gold (Au) in Cmmm by r2SCAN+rVV10 → total magnetic moment per atom 0.00 μB per atom
VCa3As3 in Pnma, (001) slab by r2SCAN (remark: on (001), N next to Ca, H to As and Ca) → r2SCAN NH3* dissociation barrier 0.76 eV, energy of the NH3 dissociation transition state with the r2SCAN functional -0.12 eV
Pt2Co3Fe in P2/c, neutral iron monovacancy (VFe) by r2SCAN → vacancy-induced change in total magnetic moment -2.23 Bohr magnetons
Sn2PtSe2 in Pca2_1 by r2SCAN+rVV10 → energy cost of exfoliation per unit area (ΔE_exf) 26.2 meV/Å^2, E_exf (no vdW term) 6.9 meV/Å^2
WZn2Ga in P4/mmm by r2SCAN → D_calc 11.16 g/cc, cohesive energy of the solid 3.26 eV atom⁻¹, DOS(EF) 0.43 per eV per atom
AlCd2AgTe4 in I-42m by r2SCAN+rVV10 → bulk elastic modulus 46 GPa
In13Zn2Ag3Ni6 in P3m1 by r2SCAN → total magnetic moment per atom 0.00 μB per atom
HfCa2O4 in Pbca by r2SCAN → total magnetic moment per atom 0.00 μB per atom
GaPd2Ca in Fm-3m by r2SCAN → formation energy from the elements -0.61 eV atom⁻¹
mercury indium selenide (HgIn2Se4) in I-42m by r2SCAN+rVV10 → atomic volume 28.3 Å³ per atom [experiment: HgIn2Se4 (I-4): volume 28.00 Å³/atom (diffraction)]
Cu5NaS3 in P6_322 by r2SCAN → D_calc 5.02 g/cc, decomposition energy (negative if stable) -16 meV per atom, cohesive energy of the solid 3.71 eV atom⁻¹, DOS(EF) 0.06 per eV per atom
Nb9Cr3S16 in C2/m by HSE06 → theoretical E_gap 0.00 eV
Sc6SeO12 in R-3 by r2SCAN → bulk elastic modulus 184 GPa
BeZn2S3 in Cmc2_1, (110) slab by r2SCAN+rVV10 → IP 6.65 eV
SnW13V3As in I4mm by PBEsol → D_calc 15.95 g/cc, decomposition energy (negative if stable) 63 meV per atom, DOS(EF) 0.60 per eV per atom
Cu3S4 in P6_3/m, (12-30) slab by r2SCAN → surface energy γ 0.12 J m-2
silicon (Si) in P-3m1 by HSE06 → theoretical E_gap 0.00 eV [experiment: Si (adamantine, Fd-3m): band gap 1.12 eV (300 K)]
Ti4LaSr3O12 in Im-3 by r2SCAN → atomic volume 12.0 Å³ per atom
BaAl3O10B3 in P2_13 by r2SCAN → theoretical E_gap 5.12 eV
Ba2CdAs2 in Ibam by r2SCAN → total magnetic moment per atom 0.00 μB per atom
Cu2C3S3 in P-1 by r2SCAN → D_calc 3.65 g/cc, decomposition energy (negative if stable) 177 meV per atom, cohesive energy of the solid 4.91 eV atom⁻¹, DOS(EF) 0.14 per eV per atom
SnBeK2Se4 in I-42m by PBEsol → total magnetic moment per atom 0.00 μB per atom
W4VGe2Si in I4/mcm, (101) slab by PBEsol → E_vac − EF 4.62 eV
Al5Ba4SiAsO12 in I-4, nitrogen-on-oxygen substitution (NO) by r2SCAN, against HSE06's band edges → dopant acceptor ionisation energy from the valence-band edge 0.72 eV, ionization energy of the deepest defect level, measured from the nearer band edge 0.72 eV
Y2TcO5 in I4/m by HSE06 → theoretical E_gap 1.92 eV
Zn4MgCu4Li6Si5S20 in I-4 by r2SCAN → atomic volume 18.8 Å³ per atom
Sn2ZrO6 in Pbcn by HSE06 → theoretical E_gap 4.32 eV
Hf5Te2 in I4/mmm by r2SCAN+D4 → energy cost of exfoliation per unit area (ΔE_exf) 20.7 meV/Å^2, E_exf (no vdW term) 8.4 meV/Å^2
CoMg3O4 in Pm-3m by r2SCAN+U → bulk elastic modulus 174 GPa
Li3LaAs2 in Pmn21 by r2SCAN → modulus of rigidity (G) 22 GPa, Young's modulus E 57 GPa
1T-HfTe2 in P-3m1, no spin by r2SCAN+rVV10 → formation energy from the elements -0.98 eV atom⁻¹
CdIr5NiMgB2 in Cmmm by r2SCAN → modulus of rigidity (G) 95 GPa, Young's modulus E 252 GPa